Ti$_{2}$Ni$_{2}$InP (R3m); r2SCAN meta-GGA; bulk modulus 147 GPa
ordered CdS$_{0.2}$Se$_{0.8}$ (R3m); DFT (PBEsol); bulk modulus 54 GPa
nickel monohydride (Fm$\bar{3}$m); AM05; bulk modulus 219 GPa [lab value: bulk modulus = 191 GPa (gamma2, fcc metal lattice with octahedral H (rocksalt), powder, 300 K, x-ray diffraction equation of state)]
Y3AlO6 (Cm); MACE-MPA-0 (machine-learned potential); bulk modulus 72 GPa
ScAlTa$_{2}$O$_{8}$ (P2); SevenNet-l3i5 (machine-learned potential); bulk modulus 192 GPa
Pb$_{2}$CGe (R3m); PET-OMat-S (machine-learned potential); bulk modulus 47 GPa
MoAg (R$\bar{3}$m); DFT (PBEsol); bulk modulus 195 GPa
niobium monophosphide (Fm$\bar{3}$m); DFT (PBEsol); bulk modulus 186 GPa [lab value: NbP (I41md): bulk modulus = 207 GPa (synchrotron XRD in a diamond anvil cell)]
Zr$_{4}$AlGe (P$\bar{6}$m2); PET-OMAD-S (machine-learned potential); bulk modulus 107 GPa
hexagonal diamond elemental silicon (P6$_{3}$/mmc); DFT (PBEsol); bulk modulus 94 GPa [lab value: Si (cubic diamond, Fd-3m): bulk modulus = 98 GPa (298 K)]
Pb$_{2}$ZrSnSe$_{6}$ (Cm); MACE-MPA-0 (machine-learned potential); bulk modulus 14 GPa
marcasite-type OsAs$_{2}$; DFT (PBE); bulk modulus 165 GPa